First-principles data

Task: estimate the DFT-PBEsol result for the ScPt5Zn4(110) surface [#123] (4.1 Å thick layer).
Answer: work function 4.60 eV

Q: What does DFT-PBEsol give for the ordered AlP0.6As0.4(010) surface [#8] (5.9 Å thick layer)?
A: The CBM depth below vacuum is 5.22 eV.

Task: estimate the DFT-r2SCAN result for Zr4NiGa [#124].
Answer: ρ 7.031 g/cm³, avg. NN distance r_NN 2.729 Å, unit-cell parameter a 6.617 Å, c 5.322 Å and mean nearest-neighbour (NN) distance of gallium for a coordination number of 10 2.836 Å

Task: estimate the DFT-PBEsol result for the (010) surface of Cd3S2Se [Fdd2] (12.5 Å film).
Answer: E_surf 0.38 J/m²

Q: What does r²SCAN+D4 give for a neutral Li-site vacancy in LiBaP [#187] (54-atom supercell) (remark: doubtful: the moment doesn't fit the electron count, so bands are partly filled on this k-mesh)?
A: The M_tot per cell is 0.745 μ_B and the largest local magnetic moment (spin contribution) is 0.093 μ_B.

Task: estimate the r²SCAN+D3(BJ)-ATM result for WPd2Ag [#123].
Answer: mean density of states in a window of roughly ±0.2 eV centred on E_F 0.455 states/eV per atom and mean Fermi speed 5.868 10⁵ m/s

Task: estimate the B1WC result for a neutral S interstitial in H8CdC4N6S4 [#2] (46-atom supercell).
Answer: calculated largest gap near E_F 3.419 eV and calculated E_gap (HOMO-LUMO) 3.419 eV

Task: estimate the HSE12 result for neutral Ag on the Mg site (12-fold site) in BaMg6Ag4 [#187] (33-atom supercell).
Answer: mean density of states in a window of roughly ±0.4 eV centred on E_F 0.446 states/eV per atom

Task: estimate the PET-MAD-S 1.6 (machine-learned potential) result for a neutral In vacancy in Rh2PtIn [I4/mmm] (32-atom cell, from the pure elements).
Answer: energy of formation 3.08 eV

Task: estimate the HISS result for a sheet of HfPt3S8 [C2/m] (2 layers).
Answer: calculated minimum direct band gap 2.481 eV and harmonic mean of the directional hole effective masses 1.564 m₀

Task: estimate the DFT-PBEsol result for a (010) surface slab of Mg2NiGa3 (approximately 8 Å thick, indexed in the unit cell of the ordered structure).
Answer: unit-cell parameter a 5.403 Å, b-axis lattice constant 8.270 Å, avg. NN distance r_NN 2.587 Å and z_max − z_min of the atomic positions 7.322 Å

Q: What does DFT-PBEsol give for ordered Hf0.75Zr0.25CoZn [#8]?
A: The mean density of states in a window of roughly ±0.4 eV centred on E_F is 0.582 states/eV per atom and the alloy formation enthalpy from the Cmcm parent compounds ZrCoZn and HfCoZn is 0.695 meV per atom.

Q: What does DFT-r2SCAN give for neutral Ga on the In site (site 1 of 5) in In5Ga2PSb6 [#8] (42-atom supercell, elemental reference states)?
A: The energy of formation is -0.03 eV.

Task: estimate the r²SCAN+rVV10 result for Co3Pd2Ni3 [#160].
Answer: mean density of states in a window of roughly ±0.2 eV centred on E_F 0.945 states/eV per atom, spin polarisation in the vicinity of the Fermi level -68.20 % and largest local magnetic moment (spin contribution) 2.026 μ_B

Task: estimate the r²SCAN+SOC result for neutral Pd on the Au site in La5Pd2Au [#140] (32-atom supercell).
Answer: mean density of states in a window of roughly ±0.4 eV centred on E_F 1.046 states/eV per atom

When YSi2 (P6/mmm) is measured, the volume is 17.53 Å³/atom (diffraction).
Q: What does HISS give for YSi2 [#70]?
A: The V/N is 18.9 Å^3/atom.